monoclinic Hf2Te [C2/m, no. 12], +1% equibiaxial strain in (001) / DFT-HSE06 / volume: 24.4 Å³ per atom
tetragonal MoCo2Ti [I-4m2, no. 119], at p = 10 GPa / RPA@r2SCAN / enthalpy with the I4/mmm phase taken as zero: 46.42 meV per atom
zircon-type gadolinium vanadate, -2.4% strain along [001], no Poisson relaxation / DFT-PBEsol / max. atomic spin moment ms: 6.781 μ_B / E_strained − E_unstrained: 8.464 meV per atom / σ_uniaxial (tensile > 0): -8.122 GPa
monoclinic C8H8I4 [P2_1/c, no. 14], +3% uniaxial strain parallel to [010] / HSE06+D3(BJ) / average electron effective mass: 1.75 m0
rhombohedral ordered Cd0.375Hg0.625Te [R3m, no. 160] / DFT-r2SCAN / crystal density: 6.909 g/cc / mean nearest-neighbor separation: 2.844 angstrom / cell length a: 4.650 angstrom / c lattice constant: 90.91 angstrom / ⟨dNN⟩ (Hg site, 4-fold coordination): 2.847 angstrom
monoclinic TiPt2SSe5 [Cm, no. 8] / DFT (LDA) (remark: doubtful: it includes the strain energy of another functional's geometry) / ΔEf: -0.61 eV/atom
orthorhombic FeCuGe [Cmcm, no. 63] / DFT-HSE06 / magnetic moment per atom: 0.00 μB/atom
trigonal SrNb2S6 [P-31m, no. 162] / BLYP (remark: doubtful) / average electron effective mass: 1.58 m0
triclinic C4H8N10O8 [P-1, no. 2], at p = 6 GPa / TASK (remark: doubtful) / average electron effective mass: 4.09 m0
tetragonal Ag2Bi2O2SSe [P4mm, no. 99] / rev-vdW-DF2 (remark: without LO-TO splitting) / highest optical phonon frequency at Γ: 409 cm⁻¹
trigonal Sr3Al3Si2SbO14 [P321, no. 150] / DFT-r2SCAN / volume: 12.8 Å³ per atom
rhombohedral Pb3Zn2S4Se [R3m, no. 160] / PET-OMat-S (machine-learned potential) (remark: doubtful: it relaxed to a cell whose proportions differ from the given one's by over 8%) / volume: 25.4 Å³ per atom
orthorhombic-I hafnia [Pbca, no. 61] / DFT-r2SCAN / cell length a: 5.040 angstrom / length of lattice vector b: 9.969 angstrom / c lattice constant: 5.206 angstrom / crystal density: 10.69 g/cc / mean nearest-neighbor separation: 2.069 angstrom / minimum first-shell coordination distance d_min of Hf: 2.035 angstrom; vs lab value: a = 5.06, b = 10.017, c = 5.228 Å (diffraction, on the paper's own axes); HfO2 (phase not stated): density 10.108 g/cm³ (X-ray diffraction)
hexagonal nickel nitride, +2% equibiaxial strain in (10-10) / HISS / density of electronic states g(E) within roughly 0.2 eV on either side of the Fermi level: 0.333 states/eV per atom / E_strained − E_unstrained: 7.525 meV per atom / mean in-plane stress (negative in compression): 6.164 GPa
YIr2In [P63/mmc] / DFT-PBEsol / ΔEf: -0.39 eV/atom
trigonal Ca2Al2Se3Te2 [P-3m1, no. 164] / rev-vdW-DF2 / ΔEf: -1.24 eV/atom